Computed values

- WTiSi4 (F222), Zr at the Ti position, substitution level 1/6: AM05 (remark: doubtful: it includes the strain energy of another functional's geometry) substitution energy 0.47 eV
- Zr3CN2 (001) surface (I4/mmm), 6.9-Å-thick slab: DFT (r2SCAN) electronic DOS in a window of about ±0.2 eV centered on the Fermi energy 0.235 states/eV per atom
- AlGa2P2As (P3m1): DFT (PBEsol) min. optical phonon freq. at Γ (imag. as negative) 62.20 cm^-1, direction-averaged optical dielectric constant 10.56
- GaAl2N2As (P21): DFT (PBE) formation energy from the elements -0.68 eV per atom
- Ti3LiS6 (P-3m1), neutral S-site vacancy (site 3 of 3), supercell of 40 atoms: GFN1-xTB (tight binding) (remark: doubtful: it relaxed to a cell whose proportions differ from the given one's by over 8%) electronic DOS in a window of about ±0.4 eV centered on the Fermi energy 0.961 states/eV per atom
- GaCuCoAs (010) surface (Pmn2_1), 11.5-Å-thick slab: DFT (r2SCAN) calculated energy band gap 0.00 eV
- ordered Ga0.8Al0.2P (Imm2): HSE06@PBE calculated energy band gap 2.26 eV
- wurtzite CdSe (P63mc), (10-10) surface, 11.2 Å film: PBE+D3(BJ) γ_surf 0.41 J/m2
- ordered In0.5Ga0.5Sb (100) surface (Pmn2_1), 8.9-Å-thick slab: r2SCAN+D3(BJ)-ATM calculated energy band gap 0.89 eV [observed: bulk In0.5Ga0.5Sb (alloy, F-43m): band gap = 0.34 eV]
- ordered Cd0.2Zn0.8S0.2Se0.8 (Cm), neutral Se self-interstitial, supercell of 30 atoms: PBE0@PBE calculated max. energy gap near E_F 2.723 eV, calculated energy gap between occupied and unoccupied states 2.723 eV
- PtIr3 (Cmmm), Zn at the Pt position, substitution level 1/8: DFT (PBE) lattice parameter a 5.495 Å, unit cell dimension b 7.775 Å, unit-cell parameter c 2.757 Å, avg. dopant–NN distance (12 neighbors) 2.734 Å, ΔV/V (per-atom volumes) -0.353 %
- CaPbSn2 (P2/m), neutral Sn vacancy (site 3 of 4), 24-atom cell, from the pure elements: DFT (PBE) (remark: doubtful) defect formation energy 0.67 eV
- VTiO4 (Pc): hybrid DFT (HSE06) largest local spin magnetic moment μ_spin 0.786 Bohr magnetons
- Ta2O5 (010) surface (Cmmm), 19.5-Å-thick slab: DFT (r2SCAN) IP 5.87 eV
- Fe3Sn (P63/mmc): DFT (PBE) magnetic moment per atom 1.65 μB per atom [observed: net moment = 1.7 μB/atom (at 2 K, by SQUID magnetometry, on a single crystal)]
- Si2CGe (R3m), neutral Si on the C site (next to 3 Ge and 1 Si), supercell of 32 atoms: PBE+D3(BJ) mean radial shift ⟨Δr⟩ of the defect's first neighbours (negative if inward) 0.234 Å, maximum host-atom displacement Δr_max 0.434 Å